BaO (F-43m)
functional: r²SCAN, at 300 K with vibrations
equilibrium volume at 300 K (r2SCAN + phonons): 26.16 Å³/atom

Al₂O₅Si (Pmmn)
functional: r²SCAN, at 300 K with vibrations
equilibrium volume at 300 K (r2SCAN + phonons): 9.36 Å³/atom
measured: Al2O5Si (P-1): volume 9.13 Å³/atom (diffraction)